DFT results

optB86b-vdW gives delta-molybdenum mononitride (P6$_3$mc, no. 186) a C$_{33}$ of 752 GPa, a C$_{44}$ of 268 GPa and a C$_{66}$ of 178 GPa.

vdW-DF-cx predicts that LaRu$_4$P$_{12}$ (Im$\bar{3}$, no. 204) has a B$_0$ of 174 GPa. In experiments on it, the bulk modulus is 172 GPa (powder, high-pressure synchrotron XRD).

DFT-HSE06 predicts that chalcopyrite cadmium silicon phosphide has a calculated minimum direct band gap of 2.03 eV. Experiment gives CdSiP2 (I-42d) a smallest direct gap of 2.65 eV (chalcopyrite, 293 K, thermoreflectance).

rev-vdW-DF2 gives zinc bromide (I4$_1$/acd, no. 142) a unit-cell edge length a of 11.253 Å and a c lattice constant of 22.008 Å. When it is measured, a = 11.434, c = 21.8 Å.

PBE+D3 predicts that osmium sesquisilicide (Pbcn, no. 60) has a unit-cell edge length a of 11.121 Å, a cell parameter along the b axis of 8.962 Å and a c lattice constant of 5.571 Å. Measurements on it find a = 11.094, b = 8.927, c = 5.551 Å (diffraction, on the paper's own axes).

DFT-r2SCAN predicts that manganese tetraboride (P2$_1$/c, no. 14) has an average volume per atom of 7.2 Å^3/atom. As measured, MnB4 (C2/m) has a volume of 7.33 Å³/atom (diffraction).

r²SCAN0 gives thenardite-type cadmium orthosilicate a B$_0$ of 138 GPa. In the lab, it shows a bulk modulus of 119.2 GPa (single crystal, 298 K, single-crystal X-ray diffraction in a diamond-anvil cell to 9.51 GPa).

DFT-HSE06 gives thorium oxytelluride (P4/nmm, no. 129) (remark: it relaxed far from the starting structure) a calculated bandgap energy of 1.42 eV. Measurements on it find an optical gap of 1.45 eV (at an unstated temperature, by optical absorption, on a single crystal).

vdW-DF-cx predicts that orthorhombic perovskite lanthanum gallate has an isotropic modulus of rigidity of 82.0 GPa, a polycrystalline elastic modulus E of 212 GPa, an effective isotropic Poisson ratio of 0.293, a C$_{11}$ of 261 GPa, a C$_{12}$ of 104 GPa and a C$_{13}$ of 114 GPa.

revPBE predicts that hexagonal Sc3In (P63/mmc) has a net magnetization of 0.38 μB/atom. In experiments on it, the saturation moment per atom is 0.038 μB (approximate).

rVV10 predicts that argyrodite Ag$_8$GeS$_6$ (remark: it relaxed far from the starting structure) has an average volume per atom of 20.9 Å^3/atom. Measurements on Ag8GeS6 (Pna21) find a volume of 19.99 Å³/atom (diffraction).

LAK gives orthorhombic lanthanum scandate (Pnma, no. 62) a calculated minimum direct band gap of 4.65 eV. Measurements on it find a band gap of 6.0 eV (onset of optical conductivity).

revPBE+D3 predicts that zincospiroffite (Zn$_2$Te$_3$O$_8$) has an ε(0) of 18.9. Measurements on it find a static permittivity of 16.2 (polycrystal, microwave measurement).

DFT-HSE06 gives bismuth silicon oxide (I23, no. 197) an E$_f$ of -1.30 eV atom⁻¹.

DFT-r2SCAN gives boron carbide (Cm, no. 8) a longitudinal elastic wave velocity of 14.4 km s⁻¹, a shear wave velocity of 9.14 km s⁻¹ and a Debye temperature (Θ$_D$) of 1542 K. In the lab, B4C (R-3m) shows a longitudinal speed of sound of 14040 m/s (ceramic, ultrasonic) and a transverse speed of sound of 8.9 km/s (polycrystal, ultrasonic). In the lab, B4C (rhombohedral, R-3m) shows a Debye temperature of 1300 K.

RPBE predicts that K2Hg(CN)4 (Fd-3m) has a B$_0$ of 13 GPa.